Simulation summary

When a (0001) film of TaGe2 (about 9 Å thick, with Si for the outermost Ge) is calculated with DFT-PBE, the work function is 4.55 eV.
We ran MACE-MPA-0+D3(BJ) (machine-learned potential) on AlN and found that its volume is 10.4 Å³/atom. When it is measured, the volume is 10.43 Å³/atom (diffraction).